{"compound": "Au2NiO4", "space_group": "I4_1/a, No. 88", "system": "+1% biaxial strain in the (001) plane", "method": "DFT (PBE)", "lattice parameter a [Å]": 5.606, "lattice parameter c [Å]": 11.03, "crystallographic density Dx [g/cm³]": 9.896, "mean NN distance [Å]": 1.941, "minimum distance from O to its nearest neighbors [Å]": 1.890, "longest O bond length in the first coordination shell [Å]": 2.081}
{"compound": "hexagonal diamond elemental silicon", "space_group": "P6_3/mmc, No. 194", "system": "-1% biaxial strain in the (10-10) plane", "method": "LAK", "remark": "without LO-TO splitting", "maximum zone-center phonon frequency (no LO-TO splitting) [cm^-1]": 529, "measured": "unstrained Si (4-layer polytype, P63/mmc): highest zone-centre phonon = 516 cm⁻¹ (powder, Raman at room temperature)"}
{"compound": "Sb2SrZn2", "space_group": "P-3m1, No. 164", "system": "+1.5% uniaxial strain along [11-20]", "method": "DFT (PBEsol)", "remark": "doubtful", "N(E) within ~0.2 eV of EF [states/eV per atom]": 0.050}
{"compound": "Al4AsP3", "space_group": "Amm2, No. 38", "method": "DFT (PBE)", "cell volume per atom [Å^3/atom]": 21.5}